With r²SCAN+rVV10, we obtain for orthorhombic Pd<sub>3</sub>P<sub>4</sub>S<sub>2</sub> (Pbca, orthorhombic) a volume per atom of 17.6 Å3/atom.
With DFT (r2SCAN), we obtain for hexagonal SiO<sub>2</sub> (P6/mcc, hexagonal) a volume per atom of 14.2 Å3/atom. Experimentally, SiO2 (P3221) has a volume of 12.56 Å³/atom (298 K, diffraction).